First-principles data

- CsRbK2I4 (P2/m, No. 10), at 4 GPa: HSE06 calculated band gap 5.19 eV
- Ti3Mo2 (R-3m), +2% biaxial strain in the (0001) plane: optB88-vdW calculated band gap 0.00 eV
- Hf2TaWC4 (Cmmm): HSE06 calculated band gap 0.00 eV
- WFe (Cmmm, No. 65): r²SCAN calculated band gap 0.00 eV
- PCl2Br (P1, No. 1): GW (G₀W₀@r2SCAN) calculated band gap 4.44 eV
- MgZn2S3 (R3m, No. 160): mBJ calculated band gap 4.00 eV
- Sr4SnTe5 (I4/mmm), +0.75% uniaxial strain along [001]: DD-RSH-CAM calculated band gap 1.21 eV
- KB2NbO6 (R-3, No. 148): HSE06 calculated band gap 4.34 eV
- Sn3GeSi2 (Imm2, No. 44): HISS (remark: doubtful) calculated band gap 0.41 eV
- Ga2Al2N3As (P3m1, No. 156), at 20 GPa: r²SCAN calculated band gap 0.00 eV
- Sn3STe3Se2 (P1, No. 1): HSE06+D3(BJ) calculated band gap 0.00 eV
- BaAl2O4 (Ama2, No. 40), -1% biaxial strain in the (001) plane: HSE06 calculated band gap 5.61 eV; vs observed: BaAl2O4 (P63): optical gap 6.5 eV (roughly, at 10 K, by ultraviolet excitation spectroscopy, on a powder)
- ordered Mg0.5Cd0.5S (R3m, No. 160), at 1.5 GPa: HSE06 calculated band gap 3.04 eV
- HfPbO4 (I-4m2, No. 119): M11 calculated band gap 7.51 eV
- CuHg2GaTeS3 (P1): r²SCAN calculated band gap 0.22 eV
- WCoPtNi (P-1, No. 2): PBEsol (remark: doubtful: it relaxed to a cell whose proportions differ from the given one's by over 8%) calculated band gap 0.00 eV
- Sc2InAlN4 (P3m1): DSH calculated band gap 3.03 eV
- Al2Ga2NAs3 (Cm, No. 8): HSE06 calculated band gap 0.26 eV
- Nb2RhSi2 (P4/mbm): HSE06 calculated band gap 0.00 eV
- ZnO (P42/mmc, No. 131): HSE06 (remark: doubtful) calculated band gap 0.87 eV; vs observed: ZnO (phase not stated): band gap 3.35 eV (bulk, listed as optical band gap)
- Hf2TiSiO8 (I-4m2, No. 119), at 6 GPa: GLLB-SC calculated band gap 6.43 eV
- ullmannite-type IrBiS: B1WC calculated band gap 1.51 eV
- Ba2CaF6 (Immm), on the lattice of Ba2PbF6: optB88-vdW calculated band gap 6.28 eV
- BaZrV2O8 (P-3m1): DSH calculated band gap 6.24 eV
- SrCu5 (F-43m, No. 216): MS-B86bl calculated band gap 0.00 eV
- Ti3V3C4Si2 (P3m1): PBEsol calculated band gap 0.00 eV
- SrAuCuGe2 (I-4m2, No. 119), +2.25% biaxial strain in the (001) plane: HSE06 calculated band gap 0.00 eV
- α-GeTe, +0.75% shear strain between [0001] and [1-100]: HSE06 calculated band gap 0.72 eV; vs observed: unstrained GeTe (R3m): optical gap 0.5 eV
- KNaSrSn (F-43m, No. 216), on the lattice of KNaCaSn: r²SCAN calculated band gap 1.27 eV
- 3R-AgAlO2, +0.75% biaxial strain in the (10-10) plane: GW (G₀W₀@HSE06) calculated band gap 3.17 eV; vs observed: unstrained AgAlO2 (R-3m): optical gap 3.6 eV (powder, diffuse reflectance)
- Si5C (P3m1, No. 156), at 6 GPa: LDA calculated band gap 0.00 eV
- AuZn2Ge (P63/mmc, No. 194): HSE06 calculated band gap 0.00 eV